PBEsol run on rhombohedral Al8 Mn5 [R3m], As-on-Al substitution (next to 9 Al and 3 Mn), substituted fraction x = 1/16 finished: unit-cell parameter a = 12.56 angstrom, unit-cell parameter c = 7.532 angstrom, ⟨d⟩ from the doped site to its 12 NNs = 2.585 angstrom, volume change per atom = 0.510 %
HISS run on monoclinic In2 Li2 S1 Te3 [C2], Sb-on-Te substitution (site 1 of 2), substituted fraction x = 1/12 finished: calculated energy separation between the highest filled and lowest empty states = 1.316 eV, total spin moment ms of the cell = 1 Bohr magnetons, highest spin magnetic moment among all atomic sites = 0.422 Bohr magnetons
HSE06 run on monoclinic In1 Pt2 Sb1 Sr1 [P2₁/m], (010) surface plane, d_slab = 4.5 Å (remark: doubtful) finished: work function Φ = 3.19 eV
MVS run on monoclinic Al1 Cs1 Se2 [C2/c] (remark: doubtful) finished: CBM effective mass = 0.32 m_0
PBEsol+U run on Ca2Ti2S3O3 [Fmm2] (remark: doubtful: it includes the strain energy of another functional's geometry) finished: ΔE_mix vs. I4/mcm CaTiO₃ and I4/mcm CaTiS₃ = 53.31 meV/atom
PBEsol run on rhombohedral Hf2 In1 N1 [R3m], (112̄0) surface plane, d_slab = 6.4 Å finished: work function Φ = 3.44 eV
PBEsol run on monoclinic Al1 In1 P1 Sb1 [Cc], (010) surface plane, d_slab = 4.2 Å finished: ionization potential (IP) = 5.35 eV
PBEsol run on monoclinic Au2 Bi1 In1 [Pm], neutral Au self-interstitial, 24-atom supercell, referenced to the pure elements finished: energy of formation = 0.79 eV
PBEsol run on Y3ZnGa2 [P4/mmm], (110) surface, 9.9 Å film finished: surface formation energy = 1.18 J/m2
PBEsol run on Al7 Ta6, thin (101̄1)-oriented layer, ~13 Å thick finished: work function Φ = 4.05 eV
r2SCAN run on trigonal Ba1 La1 Pd2 Sb2 [P3̄m1], neutral Ba-on-La antisite, 24-atom supercell finished: average outward breathing displacement of the defect's nearest neighbours = 0.059 angstrom, displacement d_max of the most displaced host atom = 0.079 angstrom
r2SCAN+D3(BJ)-ATM run on trigonal Mo1 S1 Se2 Te1 W1 [P3m1] finished: calculated energy separation between the highest filled and lowest empty states = 0.025 eV
r2SCAN run on Sc2Nb2Fe2SiGe3 [Cm] finished: mean interatomic distance between silicon and its 9 nearest neighbouring atoms = 2.545 angstrom, mean interatomic distance between germanium and its 9 nearest neighbouring atoms = 2.688 angstrom
PBEsol run on hexagonal B1 P1 Ta2 [P6₃/mmc], (112̄0) surface plane, d_slab = 8.3 Å finished: electronic density of states near the Fermi level (within about 0.2 eV) = 0.590 states/eV per atom
HSE06 run on tetragonal Au2 Nb2 V1 [I4/mmm], (001) surface plane, d_slab = 22.8 Å finished: calculated energy gap = 0.00 eV
HSE06 run on rhombohedral La1 Rh6 Se8 [R3̄], neutral Se-on-Rh antisite, 30-atom supercell finished: electronic density of states near the Fermi level (within about 0.4 eV) = 0.224 states/eV per atom
r2SCAN+D4 run on Cu3AgAl4O8 [R-3m] finished: volume per atom = 10.1 A^3/atom
r2SCAN+rVV10 run on trigonal Ca1 O8 Zn7 [P3m1], Li-on-Zn substitution (site 1 of 3), 14.3% Li substitution (remark: doubtful) finished: total spin moment ms of the cell = 0.405 Bohr magnetons, highest spin magnetic moment among all atomic sites = 0.052 Bohr magnetons
r2SCAN run on tetragonal Ag2 Ba1 In1 Se4 [I4̄2m], (100) surface plane, d_slab = 3.6 Å finished: electronic density of states near the Fermi level (within about 0.2 eV) = 1.288 states/eV per atom
PBEsol run on VO2 [I4/m] finished: magnetic moment = 0.33 μB/atom
PBEsol run on orthorhombic Pb2 Sr1 Te3 [Immm] finished: Debye temperature (elastic) = 180.8 K
HSE06 run on Mg2CdZnO4 [P4/mmm], neutral Cd vacancy, 32-atom cell (remark: doubtful: the moment doesn't fit the electron count, so bands are partly filled on this k-mesh) finished: calculated widest gap in the density of states around EF = 1.837 eV, calculated energy separation between the highest filled and lowest empty states = 0.000 eV, total spin moment ms of the cell = 1.5 Bohr magnetons, highest spin magnetic moment among all atomic sites = 0.207 Bohr magnetons
PBEsol run on gallium(III) arsenide (GaAs), Sb-on-Ga substitution, 12.5% Sb substitution finished: calculated energy separation between the highest filled and lowest empty states = 0.000 eV
rev-vdW-DF2 run on monoclinic Mo3 Nb1 S3 Se5 [Cm], Te-on-Se substitution (site 3 of 5), substituted fraction x = 1/10 (remark: doubtful: it includes the strain energy of another functional's geometry) finished: substitutional energy = 0.68 eV
r2SCAN+SOC run on Zr3Ta4C7 [P1], neutral C vacancy (site 3 of 7), 42-atom cell, from the pure elements (remark: doubtful: it includes the strain energy of another functional's geometry) finished: energy of formation = 0.75 eV
PBEsol run on Fe2 Ge1, thin (101̄0)-oriented layer, thickness ~11 Å, Pt replacing the outermost Fe atoms finished: work function Φ = 5.01 eV
r2SCAN run on trigonal Ba1 Bi2 O6 [P3̄1m] finished: unit-cell parameter a = 5.606 angstrom, unit-cell parameter c = 5.779 angstrom; vs expt.: a = 5.575, c = 5.738 Å (synchrotron powder XRD)
r2SCAN run on hexagonal Al3 Hf2 Pd1 [P6₃/mmc], Sn-on-Al substitution, substituted fraction x = 1/18 finished: electronic density of states near the Fermi level (within about 0.4 eV) = 0.722 states/eV per atom
MS-B86bl run on hexagonal Ag2 La1 Mg1 [P6₃/mmc], (112̄0) surface plane, d_slab = 9.6 Å finished: electronic density of states near the Fermi level (within about 0.2 eV) = 0.765 states/eV per atom
r2SCAN run on monoclinic Ge3 Si4 Sn5 [Pm] finished: unit-cell parameter a = 7.341 angstrom, cell parameter along the b axis = 4.197 angstrom, unit-cell parameter c = 10.31 angstrom
r2SCAN run on tetragonal Cr1 N3 Ti1 Zr1 [I4mm], (110) surface plane, d_slab = 8.7 Å finished: surface formation energy = 1.15 J/m2
r2SCAN+D3(BJ) run on monoclinic Ag1 Ca1 Sr1 [C2/m], (110) surface plane, d_slab = 12.1 Å finished: electronic density of states near the Fermi level (within about 0.2 eV) = 0.760 states/eV per atom